Calculated properties

Rb3Mo2I9 (R3m) was studied in r2SCAN, where its mean atomic volume equals 41.8 Å³/atom.
Within PBE, TlAg5S3 (P6_3/mcm) is found to have a mean atomic volume of 23.8 Å³/atom.
LiZnSbO4 (Imma) was studied in r2SCAN+rVV10, where its mean atomic volume equals 10.8 Å³/atom.
BaMg5P4 (P2/c) was studied in r2SCAN+rVV10, where its mean atomic volume equals 22.5 Å³/atom.
Within r2SCAN, Li8Cu2O5 (I4/m) is found to have a mean atomic volume of 8.9 Å³/atom.
Within PBE, V3MoN4 (P63/mmc) is found to have a mean atomic volume of 9.0 Å³/atom.
Within r2SCAN, monoclinic Ba2BiSbO6 is found to have a mean atomic volume of 15.7 Å³/atom. When Ba2BiSbO6 (C2/m) is measured, the volume is 15.54 Å³/atom (diffraction).
monoclinic sodium metathioantimonite (C2/c) was studied in PBE, where its mean atomic volume equals 24.8 Å³/atom. Measurements on NaSbS2 (P-1) find a volume of 23.95 Å³/atom (diffraction).
Within r2SCAN+rVV10, Ta3SI7 (P6_3mc) is found to have a mean atomic volume of 30.5 Å³/atom.
Rb2BaHfSi2O8 (P-3m1) was studied in r2SCAN, where its mean atomic volume equals 14.8 Å³/atom.
Within r2SCAN+U, La2NiVO6 (R-3) is found to have a mean atomic volume of 11.9 Å³/atom.
Within r2SCAN, GdPtGa (P-62m) is found to have a mean atomic volume of 19.9 Å³/atom.
Within r2SCAN, Pd2Ta4O13 (P-1) is found to have a mean atomic volume of 14.7 Å³/atom.
Within r2SCAN+rVV10, Li4PrZnSb3 (R3m) is found to have a mean atomic volume of 22.6 Å³/atom.
CsAuO2 (Immm) was studied in r2SCANh, where its mean atomic volume equals 24.5 Å³/atom.
Within PBE+U, Ni2O(SO4) (I4_1/amd) is found to have a mean atomic volume of 11.4 Å³/atom.